Al$_{3}$Ga$_{2}$InP$_{6}$ (Pm, #6); r2SCAN; V/N: 21.3 Å³/atom
CrK$_{3}$F$_{7}$ (P4/mbm, #127), under uniaxial strain of -1.5% in the [100] direction; revPBE; maximum local spin moment: 1.852 μ_B
Pt$_{3}$Mn (P4/mmm, #123); SCAN (remark: not the ground state); total magnetic moment per atom: 0.00 μB per atom [experiment: Pt3Mn (Cu3Au type, Pm-3m): saturation moment per atom = 1.03 μB (77 K)]
V$_{2}$Zr$_{2}$GeSi (P4mm, #99); PBE; density of states N(E) averaged over approximately E$_{F}$ ± 0.2 eV: 0.477 states/eV per atom
ordered Nb$_{0.5}$Ta$_{0.5}$ (Cmmm, #65); LAK; total DOS at the Fermi energy: 1.394 states/eV per atom; ⟨v$_{F}$⟩: 5.317 10⁵ m/s
CHfSiO$_{6}$ (P1, #1), biaxially strained by +1% in the (100) plane; HSE06@PBE; theoretical smallest direct gap: 6.726 eV
CdCa$_{3}$Rb$_{4}$Cl$_{12}$ (Im$\bar{3}$m, #229); HSE06@PBE; theoretical bandgap energy: 6.18 eV
SrAgSF (P4/nmm); HSE06@PBE; theoretical smallest direct gap: 2.307 eV
Mo$_{3}$WS$_{5}$Se$_{3}$ (Pm, #6); PBE+D3(BJ); lowest q = 0 optical phonon frequency ν$_{opt}$ (minus sign if imaginary): 30.43 1/cm
wurtzite InN (P63mc), -3% biaxial strain in the (10-10) plane; AM05; V/N: 15.4 Å³/atom [experiment: unstrained InN (P63mc): volume = 15.39 Å³/atom (diffraction)]
WSSe (Cm, #8); PBE+D3(BJ); V/N: 18.7 Å³/atom
rock salt yttrium monoarsenide (Fm$\bar{3}$m, #225); r2SCAN; V/N: 24.7 Å³/atom [experiment: volume = 24.21 Å³/atom (diffraction)]